DFT results

[DFT (PBEsol)] K5BaSrSb3 [I-4m2]: volume per atom = 41.8 Å3/atom
[DFT (LDA)] cubic inverse perovskite Ca3SiO: volume per atom = 19.5 Å3/atom [lab value: Ca3SiO (Pnma): volume 20.98 Å³/atom (diffraction)]
[DFT (r2SCAN)] ordered GaSb0.75P0.25 [P-43m]: volume per atom = 26.5 Å3/atom
[DFT (PBEsol)] ordered CaSi1.25Ge0.75 [R3m]: volume per atom = 22.6 Å3/atom
[MACE-MPA-0 (machine-learned potential)] Mn2IrGe [F-43m]: volume per atom = 13.5 Å3/atom
[DFT (PBE)] Zr2GeSi3N8 [Pm]: volume per atom = 12.8 Å3/atom
[SevenNet-0 (machine-learned potential)] NaAs [P2_12_12_1]: volume per atom = 25.2 Å3/atom
[DFT (PBE)] Li2ClF [P4/mmm]: volume per atom = 13.2 Å3/atom